Calculated properties

monoclinic Na<sub>2</sub>In<sub>2</sub>SiS<sub>6</sub> in No. 9 by BLYP → cell volume per atom 28 Å^3/atom [experimental value: volume 24.43 Å³/atom (293 K, diffraction)]
β-LiGaO<sub>2</sub> by r2SCAN → computed minimum direct energy gap 3.92 eV [experimental value: band gap 5.2 eV]
PbCrO4 in P21/c, on the r2SCAN structure by PBEsol with ACBN0's U's → computed bandgap energy 1.5 eV [experimental value: band gap 2.3 eV (monazite, monoclinic P21/n, optical absorption)]
ZnAl<sub>2</sub>O<sub>4</sub> spinel by LDA → computed bandgap energy 4.3 eV
B1 AgCl by PET-OMATPES (a learned potential that was trained on r²SCAN), at its own relaxed structure and not DFT's → formation energy -0.6 eV/atom [experimental value: formation enthalpy -127.1 kJ/mol (298 K)]
CaTi2O4-type MgCr<sub>2</sub>O<sub>4</sub> by revTPSS → elastic stiffness coefficient c<sub>33</sub> 369 GPa, elastic stiffness coefficient c<sub>44</sub> 121 GPa, elastic stiffness coefficient c<sub>66</sub> 134 GPa
CdI2-type MgI<sub>2</sub> by HSE06 → lattice parameter a 4.178 Å, c 7.683 Å [experimental value: a = 4.14 Å (CdI2 type)]
MgAl<sub>2</sub>O<sub>4</sub> spinel in No. 227 by HSEsol → orientation-averaged shear modulus G 108 GPa, aggregate Young's modulus 275 GPa, polycrystalline Poisson's ratio ν 0.280, elastic stiffness coefficient c<sub>11</sub> 291 GPa, elastic stiffness coefficient c<sub>12</sub> 167 GPa, elastic stiffness coefficient c<sub>13</sub> 167 GPa [experimental value: shear modulus 108.5 GPa (spinel, 298 K), Young's modulus 240 GPa (spinel, ceramic, sintered, 3-10% porosity), Poisson's ratio 0.26 (spinel, polycrystal), C11 282 GPa (spinel, single crystal, 298 K, adiabatic), C12 153.72 GPa (spinel, single crystal, 298 K)]
orthorhombic NaAsSe<sub>2</sub> in No. 61 by HSE06 → computed bandgap energy 1.8 eV [experimental value: NaAsSe2 (Pc): band gap 1.75 eV (powder, optical absorption edge)]
InCl3 in C2/m by HSE06 → computed bandgap energy 5.2 eV
orthorhombic GdNi in No. 63 by BLYP → cell volume per atom 22 Å^3/atom [experimental value: volume 20.66 Å³/atom (diffraction)]
monoclinic K<sub>2</sub>EuSiSe<sub>5</sub> in No. 14 by vdW-DF-cx (remark: in its own antiferromagnetic order) → total magnetic moment per atom 0.0 μB per atom
NaBrO3 in P213 by r²SCANh → elastic stiffness coefficient c<sub>33</sub> 63.3 GPa, elastic stiffness coefficient c<sub>44</sub> 17.3 GPa, elastic stiffness coefficient c<sub>66</sub> 17.3 GPa [experimental value: C44 15 GPa (cubic, single crystal, 298 K)]
hexagonal TaSi<sub>2</sub> by B3LYP → formation energy -0.2 eV/atom [experimental value: formation enthalpy -27.7 kcal/mol, or -0.4 eV/atom (C40, 298 K)]
Be<sub>3</sub>Al<sub>2</sub>Si<sub>6</sub>O<sub>18</sub> beryl by PBE0 → compression modulus 186 GPa [experimental value: bulk modulus 181 GPa (beryl, 298 K, adiabatic, isotropic average)]
monoclinic CaCuP<sub>2</sub>O<sub>7</sub> in No. 14, at the r2SCAN geometry by HSE06 (remark: on the structure from r²SCAN, of the electrons alone, at long wavelengths) → refr. index 1.68, n<sub>max</sub> − n<sub>min</sub> 0.0587